First-principles data

Hf3SnO8 (space group P2/m), at 3 GPa / DFT-PBE / length of lattice vector a: 4.831 Å / lattice constant b: 3.215 Å / c: 9.657 Å / ρ: 8.659 g cm⁻³ / mean distance to the closest neighbouring atom: 2.082 Å
Li3SbO4 (space group I4/mmm), +2.4% biaxial strain in the (001) plane / vdW-DF-cx / strain energy: 9.301 meV atom⁻¹ / half-trace of the in-plane stress tensor (compression negative): 6.143 GPa
ordered Ga1.5Al0.5O3 (space group Cm), -1.5% biaxial strain in the (001) plane, other dimensions held / HSE06@PBE / theoretical energy gap: 4.73 eV; vs experimental value: Ga1.5Al0.5O3 (alloy, monoclinic beta, C2/m): band gap 5.15 eV (film, XPS energy loss onset)
SnSeTe (space group P-3m1) / r2SCAN+D3(BJ) / E_f: -0.12 eV per atom
orthorhombic GeS, +3.6% biaxial strain in the (100) plane / DFT (LDA) / minimum optical phonon frequency ω_min at the Γ point (imaginary modes negative): 54.26 cm⁻¹
ScGe2TaO6 (space group Fm-3m) / MACE-MPA-0 (machine-learned potential) / cell volume per atom: 13.3 Å3/atom
tetragonal BiOBr (space group P4/nmm), +0.75% uniaxial strain along [100] / r2SCAN+D3(BJ) (remark: without LO-TO splitting) / highest-frequency Γ mode without LO–TO splitting: 471 cm⁻¹
Fe3Pt5 (space group Pm) / MACE-MPA-0 (machine-learned potential) (remark: without LO-TO splitting) / highest-frequency Γ mode without LO–TO splitting: 258 cm⁻¹
CaTiO2Te (space group P3m1) / DFT (r2SCAN) (remark: doubtful: it includes the strain energy of another functional's geometry) / E_f: -2.50 eV per atom
TaSiCSn (space group Pmm2) / DFT-PBE / cell volume per atom: 17.1 Å3/atom
ordered Sn0.375Ge0.625 (space group Pm), at 2 GPa / PET-OMat-S (machine-learned potential) / cell volume per atom: 27.4 Å3/atom
TiSnSe (space group P3m1) / DFT-PBEsol / density of states N(E) averaged over approximately EF ± 0.2 eV: 0.595 states/eV per atom / average Fermi velocity: 4.104 10⁵ m/s
SiTa (space group P63/mmc) / SevenNet-l3i5 (machine-learned potential) (remark: doubtful: it relaxed to a cell whose proportions differ from the given one's by over 8%) / cell volume per atom: 16.4 Å3/atom
TiN / r2SCAN+D3(BJ)-ATM / density of states at the Fermi energy: 0.406 states/eV per atom / average Fermi velocity: 7.403 10⁵ m/s
LaYO3 (space group P3m1) / SevenNet-0 (machine-learned potential) / cell volume per atom: 15.3 Å3/atom
GeSi2O6 (space group C222), +0.8% biaxial strain in the (001) plane / rigid-ion Morse (force field) / cell volume per atom: 15.0 Å3/atom
CuSbSe2O8 (space group Pm) / DFT-PBE / cell volume per atom: 16.0 Å3/atom
ReRu (space group Pm-3m) / DFT-PBEsol / cell volume per atom: 14.2 Å3/atom
EuGe2-type CaSi2 (space group P-3m1), -0.75% biaxial strain in the (11-20) plane / DFT (LDA) / theoretical energy gap: 0.00 eV; vs experimental value: unstrained CaSi2 (Cc type, tetragonal): band gap 0 eV (a metal, no gap)
MgGeO3 (space group C2/m), +1.5% biaxial strain in the (001) plane / DFT-PBE / theoretical energy gap: 2.36 eV; vs experimental value: unstrained MgGeO3 (Pbca): optical gap 5.68 eV (polycrystal, 295 K, diffuse reflectance)
WSbS3 (space group P3m1) / rev-vdW-DF2 / cell volume per atom: 22.3 Å3/atom
Sn5S2Se2Te (space group R-3m) / PW91 (remark: doubtful: it includes the strain energy of another functional's geometry) / E_f: -0.46 eV per atom
CdO, 2D sheet, on the lattice of SnO / DFT (LDA) (remark: doubtful) / electron work function: 5.68 eV
BiOCl (space group Pnma) / PBE+D3(BJ) / E_f: -1.31 eV per atom; vs experimental value: BiOCl (tetragonal, P4/nmm): formation enthalpy -366.9 kJ/mol (298 K)
ordered Ga0.375Al0.625N (space group Cm), -0.5% biaxial strain in the (001) plane / DFT-PBEsol / effective mass of electrons: 0.27 m₀
ilmenite CoTiO3, +3% biaxial strain in the (10-10) plane / PBE+U / magnetic moment per atom: 0.60 μB/atom
SiGeN2O (space group Cc) / DFT-PBE / theoretical lowest direct bandgap: 3.658 eV
ordered In0.75Ga0.25Te, 2D sheet, +3% biaxial strain in its plane / BLYP / effective mass of electrons: 0.14 m₀
ordered Ga0.5In0.5As (space group C2/m) / DFT-PBEsol (remark: doubtful: it includes the strain energy of another functional's geometry) / E_f: -0.03 eV per atom
SiSSe (space group P3m1), on the lattice of GeSSe / r2SCAN+rVV10 / theoretical energy gap: 1.04 eV
ThCr2Si2-type BaPd2As2 / DFT (r2SCAN) / theoretical energy gap: 0.00 eV; vs experimental value: band gap 0 eV (a metal, no gap)
tetragonal NbRu, +2.4% uniaxial strain along [110], other dimensions held / DFT-PBE (remark: doubtful) / strain energy: 7.538 meV atom⁻¹